Cs5HBr4 [C2/m]
functional: HSE06 hybrid DFT
remark: doubtful: it includes the strain energy of another functional's geometry
formation energy: -1.60 eV atom⁻¹

Mg<sub>2</sub>Hg<sub>3</sub>Se<sub>3</sub>Te<sub>2</sub> [R3m], (0001) biaxial strain, ε = +1.5%
functional: PET-OMAD-S+D3(BJ) (machine-learned potential)
lowest zone-center optical phonon frequency (negative if imaginary): 12.95 cm⁻¹

TiPt2S2Se4 [P3m1]
functional: r2SCAN+D3(BJ)+SOC
cell volume per atom: 21.0 A^3/atom

Li2CdSnTe4 [I-42m]
functional: DFT (PBEsol)
cell volume per atom: 31.9 A^3/atom

WHfZrO6 [P312]
functional: r2SCAN meta-GGA
elastic constant C<sub>33</sub>: 227.8 GPa
elastic constant C<sub>44</sub>: 79.65 GPa
Poisson's ratio ν<sub>H</sub> in the Hill approximation: 0.378
longitudinal sound velocity v<sub>l</sub> (polycrystalline): 5.977 km s⁻¹
polycrystalline shear wave velocity: 2.645 km s⁻¹
Θ<sub>D</sub> (elastic): 390.7 K

Mg3NiO4 [Pm-3m]
functional: PBEsol+DMFT
long-time d-shell moment in the paramagnet (maximum over sites): 1.874 Bohr magnetons
max. instantaneous d moment: 1.906 Bohr magnetons

Cd<sub>5</sub>SSe<sub>3</sub>Te [R3m], ε = +2.4% along [11-20], all other strain components zero
functional: DFT (PBEsol)
total energy per atom referenced to zero strain: 3.746 meV/atom
uniaxial stress (+ tensile, − compressive): 1.734 GPa

Mg3TiAg4 [P4/mmm]
functional: DFT (PBEsol)
electron-phonon resistivity at 300 K: 19.6 micro-ohm cm

copper iron sulfide (CuFeS<sub>2</sub>) [C2]
functional: DFT (PBEsol)
cell volume per atom: 15.8 A^3/atom
measured: CuFeS2 (I-42d): volume = 18.22 Å³/atom (diffraction)

CsAg2Cl3 [Immm]
functional: SCAN
remark: doubtful: it includes the strain energy of another functional's geometry
formation energy: -1.18 eV atom⁻¹

aluminum lanthanum indium silicide (Al<sub>2</sub>LaInSi) [I4mm]
functional: r2SCAN meta-GGA
cell volume per atom: 21.8 A^3/atom

Hf2IrCo3 [R-3m]
functional: DFT (PBEsol)
remark: doubtful: it relaxed to a cell whose proportions differ from the given one's by over 8%
cell volume per atom: 13.8 A^3/atom

BaMgPH [P63mc]
functional: DFT (PBEsol)
ε<sub>s</sub>: 13.0

sodium lithium oxide (NaLi<sub>2</sub>O<sub>9</sub>) [Imm2]
functional: HSE06 hybrid DFT
formation energy: -0.41 eV atom⁻¹

NaHO [Cmc2<sub>1</sub>]
functional: AFQMC
E<sub>coh</sub>: 3.559 eV atom⁻¹
measured: NaHO (Cmcm): cohesive energy = 999.75 kJ/mol (298 K)

CuAgHgSnS<sub>4</sub> [I-4]
functional: HSE06 hybrid DFT
average electron effective mass: 0.12 m0